r²SCAN gives a (0001) film of Al (about 12 Å thick, with In for the outermost Al) an electron work function of 3.68 eV. PBE predicts that the (110) surface of B2 RuTi (Pm-3m) (6.5 Å film) has an electron work function of 4.62 eV. PBEsol gives a (110) slab of Heusler Co2FeSi (3.9 Å film) an electron work function of 4.87 eV. r²SCAN gives a (11-20) slab of rhombohedral Ti2Hf2CN3 (R-3m) (4.7 Å film) an electron work function of 3.35 eV. WC predicts that a (001) slab of FeB-type hafnium monosilicide (13.0 Å film) has an electron work function of 4.22 eV. LDA gives a (110) slab of tetragonal Al2CuRh (P4/mmm) (6.3 Å film) an electron work function of 4.76 eV. PBE gives a (11-20) thin film of AlAg (about 9 Å thick) an electron work function of 4.08 eV. revPBE predicts that a (111) slab of Pd (palladium) (18.2 Å film) has an electron work function of 4.89 eV. When the (111) surface of Pd (Fm-3m) is measured, the work function is 5.55 eV ((111) face). PBEsol predicts that a (001) slab of tetragonal CsSeO4 (I41/amd) (10.9 Å film) has an electron work function of 7.45 eV. LDA gives a (010) slab of orthorhombic TiHfSi2 (Pmc21) (15.4 Å film) an electron work function of 3.87 eV. PBE+D3(BJ) gives the (100) surface of Au9HgSn2 (C2) (8.7 Å film) an electron work function of 4.57 eV. PBEsol gives the (010) surface of HfZr2TiN2 (Amm2) (3.8 Å film) an electron work function of 3.59 eV. PBE+SOC predicts that a (001) slab of cubic YP (yttrium phosphide) (Fm-3m) (16.8 Å film) has an electron work function of 4.09 eV. WC predicts that a (10-10) thin film of BN (boron nitride) (about 9 Å thick, with In for the outermost B) has an electron work function of 4.22 eV. PBEsol predicts that a (0001) thin film of SnFe3 (about 8 Å thick, with Ga for the outermost Sn) has an electron work function of 4.78 eV. PBE gives a (11-20) slab of trigonal WTaC (P3m1) (4.6 Å film) an electron work function of 3.80 eV. PBE gives the (11-20) surface of CoNiSi2As2 (R3m) (6.1 Å film) an electron work function of 4.77 eV. revPBE gives a (110) slab of orthorhombic Sn4Pd (Ccce) (8.6 Å film) an electron work function of 3.94 eV. PBE gives a nanosheet of Pb3Si2C3 (remark: doubtful) an electron work function of 4.15 eV. PBEsol gives a (010) slab of orthorhombic Nb2AsP (Imm2) (11.9 Å film) an electron work function of 4.56 eV. PW91 predicts that a (100) slab of tetragonal CdTi (P4/nmm) (10.0 Å film) has an electron work function of 3.65 eV. PW91 gives the (101) surface of CuO (P42/mmc) (7.7 Å film) an electron work function of 5.50 eV. Experimentally, CuO (tenorite, C2/c) has a work function of 5.3 eV. PBEsol predicts that a neutral vacant Sb site (next to 2 S, 3 Se and 1 Te) in a sheet of Sb4SSe2Te3 (20-atom cell) (remark: doubtful) has an electron work function of 5.13 eV. r²SCAN gives a (110) slab of tetragonal SnGeSb2 (I-42d) (11.5 Å film) an electron work function of 4.15 eV. PBE gives a (100) thin film of CuAl2 (about 13 Å thick, with Ir for the outermost Cu) (remark: doubtful) an electron work function of 4.36 eV. PBEsol gives a (100) slab of tetragonal NiCaGeH (P4/nmm) (3.9 Å film) an electron work function of 3.88 eV. PBEsol predicts that a (001) slab of rutile vanadium dioxide (P42/mnm) (4.2 Å film) has an electron work function of 4.78 eV. When VO2 (P21/c) is measured, the work function is 4.81 eV. PBEsol predicts that a (110) slab of tetragonal ZnCdPt2 (P4/mmm) (6.1 Å film) has an electron work function of 4.79 eV. vdW-DF-cx gives a (0001) slab of C40 tantalum disilicide (P6422) (4.4 Å film) an electron work function of 4.49 eV. Measurements on TaSi2 (P6222) find a work function of 4.71 eV (298 K). PBEsol gives the (110) surface of LiAg2Ga (Fm-3m) (4.5 Å film) an electron work function of 3.89 eV. PBEsol gives a (001) film of NiSi (about 11 Å thick) an electron work function of 4.54 eV. PBEsol gives a (11-20) slab of hexagonal NbVC2 (P-6m2) (7.3 Å film) an electron work function of 3.67 eV.